| Compound | Symmetry | System | Functional | Remark | Result | experiment |
|---|---|---|---|---|---|---|
| Nb2Te5 | Cmmm | - | MACE-MPA-0 (machine-learned potential) | - | formation energy -0.10 eV per atom | - |
| NaMgAs | P4/nmm | under uniaxial strain of -1.5% in the [100] direction | PBEsol | - | volume 22.5 Å³ per atom | unstrained NaMgAs (P4/nmm): volume = 23.18 Å³/atom (diffraction) |
| Hf2ZrSiSe8 | Amm2 | - | PBE+D3(BJ) | - | lattice constant a 5.224 Å; lattice constant b 7.427 Å; lattice constant c 15.29 Å; density 6.202 g/cm³; mean distance to the nearest neighbour 2.520 Å; shortest distance from Hf to its first shell of neighbours 2.544 Å | - |
| boron nitride | - | freestanding sheet, biaxially strained in plane by +1% | r2SCAN | without LO-TO splitting | highest zone-center phonon 1308 cm⁻¹ | - |
| TiW | Pm-3m | -1.2% uniaxial strain along [111] | EAM (force field) | - | lowest optical phonon at the zone centre (negative if imaginary) 248.3 cm⁻¹ | - |
| CaMgNCl | I-4m2 | - | PBE | - | electron effective mass 0.23 electron masses | - |
| FeCo3S8 | R-3 | biaxial ε∥ = +2%, (0001) plane | LDA | - | magnetic moment 0.24 μB per atom | - |
| niobium pentoxide | P2_1/m | - | PBE+D3(BJ) | doubtful | mean distance to the nearest neighbour 1.844 Å; shortest distance from Nb to another atom 1.717 Å | - |